Computed values

When Fe1 Mn1 Pt2 in I$\bar{4}$m2, No. 119 (-0.5% uniaxial deformation along [001]) is calculated with RPBE, the average DOS within approximately ±0.2 eV of the Fermi level is 0.637 states/eV per atom, the ⟨v$_{F}$⟩ is 3.432 10⁵ m/s, the degree of spin polarisation around E$_{F}$ is 51.50 % and the maximum local spin moment is 3.561 μB.
We ran SCAN on Hf1 O6 Pb2 Ti1 in P4mm, No. 99 and found that its calculated band gap E$_{g}$ is 2.07 eV.
When wurtzite gallium antimonide in P6$_{3}$mc, No. 186 (at the lattice parameters of AlSb) is calculated with PBE, the bulk modulus is 43 GPa. In the lab, unstrained GaSb (zincblende, F-43m) shows a bulk modulus of 57 GPa.
When monoclinic hafnium oxide ((001)-plane biaxial strain: -2.25%) is calculated with HSE06@PBE, the calculated direct band gap is 6.110 eV. In experiments on unstrained HfO2 (monoclinic, P21/c), the smallest direct gap is 5.61 eV (powder, 300 K, diffuse reflectance).
When Ge1 O8 Si1 Zn4 in P3m1, No. 156 is calculated with SevenNet-l3i5 (machine-learned potential), the atomic volume is 11.4 Å^3/atom.
When Al3 B4 N7 in Cm, No. 8 (at 8 gigapascals) is calculated with r2SCAN+rVV10, the lattice parameter along the a axis is 7.277 Å, the lattice parameter b is 5.700 Å, the c-axis lattice parameter is 7.198 Å, the theoretical density is 2.828 g/cm^3, the average nearest-neighbour interatomic distance is 1.507 Å and the minimum distance from N to its nearest neighbors is 1.401 Å.
When Pt2 S7 Se1 Sn2 in Cm, No. 8 (+3% axial strain along [100] at fixed cross-section) is calculated with optB88-vdW, the reciprocal of the direction-averaged inverse hole effective mass is 1.066 m0.
When Bi1 Sb1 Se2 Te1 in R3m, No. 160 is calculated with PBE+D3(BJ), the reciprocal of the direction-averaged inverse hole effective mass is 0.172 m0, the polycrystalline shear modulus in the Voigt-Reuss-Hill approximation is 25.27 GPa, the Young's modulus (Voigt–Reuss–Hill average) is 62.76 GPa, the C11 is 87.49 GPa and the C12 is 22.36 GPa.